cubic Laves phase LaAl2 (space group Fd-3m) by linear response in PBEsol => total EPC strength 0.62
CaZn₁₁ (space group I4₁/amd), (100)-oriented surface by DFT-r2SCAN => E_surf 1.17 J m⁻²
Sc2SnTe4 (space group C2/m), temperature: 300 by Boltzmann equation in the hybrid HSE06 (remark: k-mesh untested) => HSE06-BTE ⟨κl⟩ at 300 K 1.09 W/(m K), LTC in the most thermally resistive direction at 300 K from the phonon Boltzmann equation at the HSE06 level 0.85 W/(m K), κL,max/κL,min at 300 K (HSE06, BTE) 1.61
BiSb₇Te₁₂ (space group C2/m) by r²SCAN+rVV10 => bulk elastic modulus 31 GPa
SmAsTe (space group Pnma) by r²SCAN+rVV10 => rigidity modulus 47 GPa, Young's modulus (Y) 115 GPa
SrMg₅Al₂ (space group Immm) by DFT-r2SCAN => root mean square Fermi velocity 7.24 10⁵ m/s, a-axis plasma frequency 4.49 eV, unscreened plasma frequency along b 4.57 eV, c-axis plasma frequency 4.49 eV
AgHg₂InTe₄ (space group I4̄2m) by r²SCAN+rVV10 => atomic volume 34.1 Å³ per atom
fct FePt by DFT-r2SCAN => second-highest principal plasma energy divided by the highest 1, flat-surface solar absorptance 38 %, visible light transmittance of a film 10 nm thick 15 %, −Re(ε)/Im(ε) at a wavelength of 300 nm 0.39, optical reflectance for 300 nm light 52 %, reflectance difference between polarizations at 300 nm 0 points
In3AlP4 (space group I-42m), temperature: 300 by r²SCAN+rVV10 => κL,c(300 K) from DFT (r2SCAN) + phonon BTE 33.59 W/(m K)
RbAuS₃ (space group C2/c) by r²SCAN+rVV10 => E_form -0.53 eV/atom
Hg₂CdS₃ (space group Cc) by DFT-r2SCAN => bulk elastic modulus 59 GPa
Sc₅AsTe₅ (space group C2/m) by Eliashberg theory (on r²SCAN's linear response, with PBEsol's spin-orbit correction) => electronic heat capacity coefficient calculated with r2SCAN, after any correction for spin-orbit interaction 13.73 mJ/(mol K²), anisotropic Eliashberg Tc (r2SCAN, with any spin-orbit correction) 0.0 K, λep (r2SCAN, with any SOC correction) 0.24, isotropic Eliashberg Tc (r2SCAN, SOC-corrected where applicable) 0.0 K, λ⟨ω²⟩ 88.9 meV², logarithmic average phonon frequency ω_log in r2SCAN, including any spin-orbit correction 15.8 meV
Sr2FeTaO6 (space group P21/c) by DFT-r2SCAN => atomic volume 12.5 Å³ per atom; vs measured: volume 12.57 Å³/atom (diffraction)
Ta3N5 (space group Cmcm) by HSE06+D3 => computed smallest direct gap 2.50 eV, volumetric mass density 10.19 g/cm3, formation energy with respect to competing phases 28 meV per atom; vs measured: density 9.85 g/cm³
AlMoO₃ (space group P2₁/c) by r²SCAN+U => volumetric mass density 5.73 g/cm3, formation energy with respect to competing phases 100 meV per atom
Mg₂Ti₃O₈ (space group P6₃mc) by r²SCANh => atomic volume 10.8 Å³ per atom
AgSbSiO₅ (space group Pnna) by r²SCAN0 => atomic volume 13.3 Å³ per atom
ZrNi₄Zn (space group F4̄3m), (111)-oriented surface, spin-unpolarized by DFT-r2SCAN => E_surf 2.14 J m⁻²
CdSn₃Ta₂O₉ (space group Cm) by G0W0 from r²SCAN (with r²SCAN's spin-orbit coupling added) => computed lowest direct G₀W₀ quasiparticle gap including SOC 3.54 eV, computed energy of the minimum direct gap above Eg in G₀W₀ with SO coupling 0.03 eV
Sr₆CdHf(BO₃)₆ (space group R3̄) by HSE06, on the structure from r²SCANh => ε∞ (HSE06) 3.01
orthorhombic W₂C by DFT-r2SCAN => atomic volume 12.4 Å³ per atom
CoGa2O4 (space group Fd-3m), temperature: 300 by Boltzmann equation in r²SCAN+U => average phonon linewidth-to-frequency ratio at 300 K from the Boltzmann transport equation with r2SCAN+U 1.54 %, relative contribution of phonon coherences to the lattice thermal conductivity at 300 K (BTE, r2SCAN+U) 3.35 %
CdCN₂ (space group R3̄m) by DFT-r2SCAN (remark: without LO-TO splitting) => highest-frequency Γ mode without LO–TO splitting 2045 cm^-1
Ti₈Nb (space group P6/mmm) by r²SCAN+rVV10 => volumetric mass density 5.10 g/cm3, formation energy with respect to competing phases 32 meV per atom, cohesive energy 5.09 eV/atom, density of states at the Fermi level 0.90 per eV per atom
SrSi6N8 (space group Imm2) by Boltzmann equation in the hybrid HSE06 => off-diagonal fraction κOD/κL at 300 K from phonon Boltzmann transport at the HSE06 level 2.53 %, mean relative phonon linewidth at 300 K (BTE, HSE06) 0.97 %, HSE06-BTE ⟨κl⟩ at 300 K 14.30 W/(m K), orientation-averaged phonon thermal conductivity at 300 K for a crystallite size of 20 nm, calculated with the HSE06 hybrid functional 6.5 W/(m K)
fcc Ir (space group Fm-3m) by DFT-r2SCAN => volumetric mass density 22.48 g/cm3, formation energy with respect to competing phases -2 meV per atom, cohesive energy 7.10 eV/atom, density of states at the Fermi level 0.87 per eV per atom; vs measured: density 22.42 g/cm³ (fcc, 293 K), cohesive energy 6.89 eV per atom (300 K)
Sc₃PdGa₃ (space group Cmcm), spin-orbit: if heavy by isotropic Eliashberg theory in r²SCAN => isotropic Eliashberg Tc (r2SCAN, SOC-corrected where applicable) 2.4 K
Y4Co3Ga16 (space group P4/mmm), (110) surface, no spin by DFT-r2SCAN => E_surf 1.33 J m⁻²
Al₂SiSe (space group I4̄2d), temperature: 300, mass of: Si, mass: 72.6 by Boltzmann equation in r²SCAN, with Si's mass set to 72.6 => off-diagonal share of the phonon thermal conductivity at 300 K from r2SCAN Boltzmann transport with one atomic species assigned a different mass 0.98 %, four-phonon scattering fraction for heat-carrying modes at 300 K from the Boltzmann transport equation with r2SCAN and an altered atomic mass for one element 9.8 %, phonon mean free path at 50% cumulative lattice thermal conductivity at 300 K (BTE, r2SCAN, one element's mass changed) 206.7 nm, a-axis lattice thermal conductivity κ_lat at 300 K with mass substitution on one element (r2SCAN, phonon BTE) 24.72 W/(m K), b-direction κph at 300 K from the Peierls–Boltzmann equation at the r²SCAN level, with one element assigned a different atomic mass 24.72 W/(m K), κph ∥ c (300 K, phonon BTE, DFT-r2SCAN, modified mass for one element) 23.48 W/(m K)
Pd₂Al (space group Pnma) by DFT-r2SCAN => ρ(300 K) for 8 nm × 8 nm wire (r2SCAN, SOC-corrected where applicable) 20.3 uOhm cm, Drude momentum relaxation time of electrons at 300 K in r2SCAN, with any spin-orbit coupling correction included 14.7 fs, electrical resistivity due to phonon scattering at 77 K in the Ziman approximation, using r2SCAN with any correction for spin-orbit interaction 2.20 uOhm cm, Drude plasma frequency calculated with r2SCAN 5.05 eV, temperature coefficient of the phonon-limited resistivity at 300 K (r2SCAN, with any spin-orbit correction) 0.361 % per K, ρ_max/ρ_min over directions (r2SCAN, SOC-corrected where applicable) 2.22
Bi₂FeS₄ (space group Pnma) by DFT-r2SCAN => E_form -0.40 eV/atom
Al₁₁O₁₅N (space group P1), (001)-oriented surface by DFT-r2SCAN => E_surf 1.58 J m⁻²